BEEF-vdW predicts that Ba2SeH2 (I4/mmm) has an elastic stiffness constant C$_{33}$ of 57.94 GPa, an elastic stiffness constant C$_{44}$ of 10.40 GPa, a VRH Poisson's ratio of 0.289, an aggregate compressional wave velocity V$_{P}$ of 3.337 km/s, a S-wave velocity of the polycrystalline material of 1.817 km/s and an elastic Debye temperature θ$_{D}$ of 206.3 K. HSE gives CaPtP (P6$_{3}$/mmc, hexagonal) an elastic stiffness constant C$_{33}$ of 110.5 GPa, an elastic stiffness constant C$_{44}$ of 34.69 GPa, a VRH Poisson's ratio of 0.344, an aggregate compressional wave velocity V$_{P}$ of 4.450 km/s, a S-wave velocity of the polycrystalline material of 2.171 km/s and an elastic Debye temperature θ$_{D}$ of 267.6 K. HSE predicts that Y$_{3}$As$_{2}$Bi (P$\bar{3}$m1, trigonal) has an elastic stiffness constant C$_{33}$ of 124.5 GPa, an elastic stiffness constant C$_{44}$ of 60.88 GPa, a VRH Poisson's ratio of 0.231, an aggregate compressional wave velocity V$_{P}$ of 4.588 km/s, a S-wave velocity of the polycrystalline material of 2.712 km/s and an elastic Debye temperature θ$_{D}$ of 299.6 K. GGA-PBEsol predicts that Sr$_{2}$AgMg (P4/mmm, tetragonal) has an elastic stiffness constant C$_{33}$ of 31.50 GPa, an elastic stiffness constant C$_{44}$ of 18.84 GPa, an unscreened plasma energy averaged over polarisation directions of 4.549 eV, an intraband plasma frequency ω$_{p}$ (E ∥ ab) of 4.727 eV, a (ρλ)_avg over directions of 14.19 10⁻¹⁶ Ω m² and a ρ$_{0λ}$ within the basal plane of 13.39 10⁻¹⁶ Ω m². GGA-PBEsol gives Mg$_{2}$Sc$_{2}$Pd (I4/mmm, tetragonal) an elastic stiffness constant C$_{33}$ of 71.45 GPa, an elastic stiffness constant C$_{44}$ of 47.54 GPa, a VRH Poisson's ratio of 0.268, an aggregate compressional wave velocity V$_{P}$ of 5.094 km/s, a S-wave velocity of the polycrystalline material of 2.867 km/s and an elastic Debye temperature θ$_{D}$ of 345.4 K. DFT-LDA gives Co$_{3}$TlAl$_{2}$ (P4/mmm, tetragonal) an elastic stiffness constant C$_{33}$ of 264.3 GPa, an elastic stiffness constant C$_{44}$ of 92.86 GPa, a VRH Poisson's ratio of 0.288, an aggregate compressional wave velocity V$_{P}$ of 5.585 km/s, a S-wave velocity of the polycrystalline material of 3.047 km/s and an elastic Debye temperature θ$_{D}$ of 437.4 K. GGA-PBEsol gives HfZr$_{2}$SiO$_{8}$ (I$\bar{4}$2m, tetragonal) an elastic stiffness constant C$_{33}$ of 356.4 GPa, an elastic stiffness constant C$_{44}$ of 13.46 GPa, a frequency of the highest optical mode at Γ in the computed cell of 828.5 cm-1, a ΔH$_{mix}$ relative to Zr$_{3}$SiO$_{8}$ (I$\bar{4}$2m) and Hf$_{3}$SiO$_{8}$ (I$\bar{4}$2m) of -0.975 meV per atom and a VRH Poisson's ratio of 0.402. r²SCAN predicts that NiO (P42/mmc) has an elastic stiffness constant C$_{33}$ of 495.2 GPa, an elastic stiffness constant C$_{44}$ of 42.68 GPa, a frequency of the highest optical mode at Γ in the computed cell of 704.6 cm-1, a VRH Poisson's ratio of 0.372, an aggregate compressional wave velocity V$_{P}$ of 6.794 km/s and a S-wave velocity of the polycrystalline material of 3.068 km/s. In experiments on NiO (Fm-3m), the longitudinal speed of sound is 6.58 km/s (298 K) and the transverse speed of sound is 3.65 km/s (298 K). In experiments on NiO (R-3m), the Poisson's ratio is 0.28 (single crystal, 298 K, Voigt-Reuss-Hill average of measured pseudocubic elastic constants). GGA-PBEsol gives PtAlO$_{2}$ (R$\bar{3}$m, rhombohedral) an elastic stiffness constant C$_{33}$ of 729.5 GPa, an elastic stiffness constant C$_{44}$ of 69.22 GPa, a VRH Poisson's ratio of 0.287, an aggregate compressional wave velocity V$_{P}$ of 6.181 km/s, a S-wave velocity of the polycrystalline material of 3.379 km/s and an elastic Debye temperature θ$_{D}$ of 515.3 K. GGA-PBEsol gives RbMg4P2Bi (P4/mmm) an elastic stiffness constant C$_{33}$ of 38.38 GPa and an elastic stiffness constant C$_{44}$ of 0.82 GPa. GGA-PBEsol gives Hf4ZrCu (P4/mmm) an elastic stiffness constant C$_{33}$ of 148.0 GPa, an elastic stiffness constant C$_{44}$ of 64.81 GPa, an unscreened plasma energy averaged over polarisation directions of 3.936 eV, an intraband plasma frequency ω$_{p}$ (E ∥ ab) of 4.383 eV, a bare c-axis plasma frequency ω$_{p}$,c of 2.837 eV and a (ρλ)_avg over directions of 11.67 10⁻¹⁶ Ω m². vdW-DF2 predicts that AcSBr (P4/nmm, tetragonal) has an elastic stiffness constant C$_{33}$ of 77.90 GPa, an elastic stiffness constant C$_{44}$ of 7.56 GPa, a VRH Poisson's ratio of 0.360, an aggregate compressional wave velocity V$_{P}$ of 3.367 km/s, a S-wave velocity of the polycrystalline material of 1.573 km/s and an elastic Debye temperature θ$_{D}$ of 162.2 K. GGA-PBEsol gives MoRu$_{3}$Al$_{2}$ (P4/mmm, tetragonal) an elastic stiffness constant C$_{33}$ of 353.1 GPa, an elastic stiffness constant C$_{44}$ of 135.9 GPa, a VRH Poisson's ratio of 0.304, an aggregate compressional wave velocity V$_{P}$ of 6.500 km/s, a S-wave velocity of the polycrystalline material of 3.452 km/s and an elastic Debye temperature θ$_{D}$ of 481.1 K. GGA-PBEsol gives NaBaNb$_{2}$O$_{6}$ (P4/mmm, tetragonal) an elastic stiffness constant C$_{33}$ of 387.6 GPa, an elastic stiffness constant C$_{44}$ of 83.77 GPa, a VRH Poisson's ratio of 0.265, an aggregate compressional wave velocity V$_{P}$ of 7.625 km/s, a S-wave velocity of the polycrystalline material of 4.311 km/s and an elastic Debye temperature θ$_{D}$ of 608.1 K. GGA-PBEsol predicts that Mg$_{3}$TiIr$_{4}$ (P4/mmm, tetragonal) has an elastic stiffness constant C$_{33}$ of 256.7 GPa, an elastic stiffness constant C$_{44}$ of 110.4 GPa, a VRH Poisson's ratio of 0.279, an aggregate compressional wave velocity V$_{P}$ of 4.891 km/s, a S-wave velocity of the polycrystalline material of 2.709 km/s and an elastic Debye temperature θ$_{D}$ of 368.5 K. DFT-LDA gives TiP$_{2}$O$_{6}$F$_{2}$ (P$\bar{3}$, trigonal) an elastic stiffness constant C$_{33}$ of 54.52 GPa, an elastic stiffness constant C$_{44}$ of 25.68 GPa and a VRH Poisson's ratio of 0.220. r²SCAN predicts that YScAs$_{2}$ (R$\bar{3}$m, rhombohedral) has an elastic stiffness constant C$_{33}$ of 147.9 GPa, an elastic stiffness constant C$_{44}$ of 68.98 GPa, a VRH Poisson's ratio of 0.225, an aggregate compressional wave velocity V$_{P}$ of 5.598 km/s, a S-wave velocity of the polycrystalline material of 3.334 km/s and an elastic Debye temperature θ$_{D}$ of 388.5 K. GGA-PBEsol gives Ba3As6N8O6 (P-3) an elastic stiffness constant C$_{33}$ of 103.4 GPa, an elastic stiffness constant C$_{44}$ of 31.86 GPa, a frequency of the highest optical mode at Γ in the computed cell of 928.5 cm-1, a VRH Poisson's ratio of 0.285, an aggregate compressional wave velocity V$_{P}$ of 4.704 km/s and a S-wave velocity of the polycrystalline material of 2.578 km/s. GGA-PBEsol gives Hf$_{2}$NbC$_{2}$N (I4mm, tetragonal) an elastic stiffness constant C$_{33}$ of 590.0 GPa, an elastic stiffness constant C$_{44}$ of 164.4 GPa, an unscreened plasma energy averaged over polarisation directions of 5.851 eV, an intraband plasma frequency ω$_{p}$ (E ∥ ab) of 6.537 eV, a bare c-axis plasma frequency ω$_{p}$,c of 4.152 eV and a (ρλ)_avg over directions of 10.76 10⁻¹⁶ Ω m². GGA-PBEsol gives HgZn$_{7}$S$_{7}$Se (P3m1, trigonal) an elastic stiffness constant C$_{33}$ of 140.3 GPa, an elastic stiffness constant C$_{44}$ of 24.83 GPa, a VRH Poisson's ratio of 0.320, an aggregate compressional wave velocity V$_{P}$ of 4.792 km/s, a S-wave velocity of the polycrystalline material of 2.465 km/s and an elastic Debye temperature θ$_{D}$ of 301.6 K. HSE predicts that InTiPt$_{6}$ (P4/mmm, tetragonal) has an elastic stiffness constant C$_{33}$ of 313.9 GPa, an elastic stiffness constant C$_{44}$ of 105.8 GPa, a VRH Poisson's ratio of 0.337, an aggregate compressional wave velocity V$_{P}$ of 4.437 km/s, a S-wave velocity of the polycrystalline material of 2.200 km/s and an elastic Debye temperature θ$_{D}$ of 294.8 K. GGA-PBEsol gives HfMo$_{5}$Ge$_{2}$ (P$\bar{4}$m2, tetragonal) an elastic stiffness constant C$_{33}$ of 404.7 GPa, an elastic stiffness constant C$_{44}$ of 104.0 GPa, a VRH Poisson's ratio of 0.278, an aggregate compressional wave velocity V$_{P}$ of 5.982 km/s, a S-wave velocity of the polycrystalline material of 3.315 km/s and an elastic Debye temperature θ$_{D}$ of 442.4 K. GGA-PBEsol gives HfTiNb$_{2}$Ge$_{2}$ (I4mm, tetragonal) an elastic stiffness constant C$_{33}$ of 319.5 GPa, an elastic stiffness constant C$_{44}$ of 66.51 GPa and a VRH Poisson's ratio of 0.346. DFT-LDA gives AuRhO$_{2}$ (P6$_{3}$/mmc, hexagonal) an elastic stiffness constant C$_{33}$ of 415.7 GPa, an elastic stiffness constant C$_{44}$ of 25.27 GPa, a VRH Poisson's ratio of 0.397, an aggregate compressional wave velocity V$_{P}$ of 4.944 km/s, a S-wave velocity of the polycrystalline material of 2.042 km/s and an elastic Debye temperature θ$_{D}$ of 298.9 K. GGA-PBEsol gives Sc$_{2}$HfInC (P4/mmm, tetragonal) an elastic stiffness constant C$_{33}$ of 307.5 GPa, an elastic stiffness constant C$_{44}$ of 87.17 GPa, an unscreened plasma energy averaged over polarisation directions of 3.100 eV, an intraband plasma frequency ω$_{p}$ (E ∥ ab) of 2.935 eV, a bare c-axis plasma frequency ω$_{p}$,c of 3.407 eV and a (ρλ)_avg over directions of 20.87 10⁻¹⁶ Ω m². GGA-PBEsol predicts that TaVSiC3 (P3m1) has an elastic stiffness constant C$_{33}$ of 382.0 GPa, an elastic stiffness constant C$_{44}$ of 38.13 GPa, a VRH Poisson's ratio of 0.342, an aggregate compressional wave velocity V$_{P}$ of 6.744 km/s, a S-wave velocity of the polycrystalline material of 3.307 km/s and an elastic Debye temperature θ$_{D}$ of 486.3 K. DFT-LDA predicts that Sr$_{2}$HfS$_{4}$ (I4/mmm, tetragonal) has an elastic stiffness constant C$_{33}$ of 138.3 GPa, an elastic stiffness constant C$_{44}$ of 23.88 GPa, a VRH Poisson's ratio of 0.296, an aggregate compressional wave velocity V$_{P}$ of 5.033 km/s, a S-wave velocity of the polycrystalline material of 2.709 km/s and an elastic Debye temperature θ$_{D}$ of 309.9 K. GGA-PBEsol predicts that CdHg3Zn2S6 (P3m1) has an elastic stiffness constant C$_{33}$ of 114.9 GPa, an elastic stiffness constant C$_{44}$ of 17.71 GPa, a VRH Poisson's ratio of 0.360, an aggregate compressional wave velocity V$_{P}$ of 3.819 km/s, a S-wave velocity of the polycrystalline material of 1.785 km/s and an elastic Debye temperature θ$_{D}$ of 210.1 K. GGA-PBEsol predicts that LiCaSeCl (R3m, rhombohedral) has an elastic stiffness constant C$_{33}$ of 35.70 GPa, an elastic stiffness constant C$_{44}$ of 4.27 GPa, a VRH Poisson's ratio of 0.427, an aggregate compressional wave velocity V$_{P}$ of 3.377 km/s, a S-wave velocity of the polycrystalline material of 1.204 km/s and an elastic Debye temperature θ$_{D}$ of 132.3 K. GGA-PBEsol predicts that MoTaCN (P31m) has an elastic stiffness constant C$_{33}$ of 703.7 GPa, an elastic stiffness constant C$_{44}$ of 177.5 GPa, a VRH Poisson's ratio of 0.272, an aggregate compressional wave velocity V$_{P}$ of 6.924 km/s, a S-wave velocity of the polycrystalline material of 3.875 km/s and an elastic Debye temperature θ$_{D}$ of 576.1 K. GGA-PBEsol gives Ta3Nb3Ir2 (R32) an elastic stiffness constant C$_{33}$ of 373.1 GPa, an elastic stiffness constant C$_{44}$ of 149.6 GPa, a VRH Poisson's ratio of 0.293, an aggregate compressional wave velocity V$_{P}$ of 5.238 km/s, a S-wave velocity of the polycrystalline material of 2.834 km/s and an elastic Debye temperature θ$_{D}$ of 368.3 K. r²SCAN predicts that RhMg (R$\bar{3}$m, rhombohedral) has an elastic stiffness constant C$_{33}$ of 236.0 GPa, an elastic stiffness constant C$_{44}$ of 62.43 GPa, a frequency of the highest optical mode at Γ in the computed cell of 309.7 cm-1, a VRH Poisson's ratio of 0.279, an aggregate compressional wave velocity V$_{P}$ of 5.533 km/s and a S-wave velocity of the polycrystalline material of 3.062 km/s.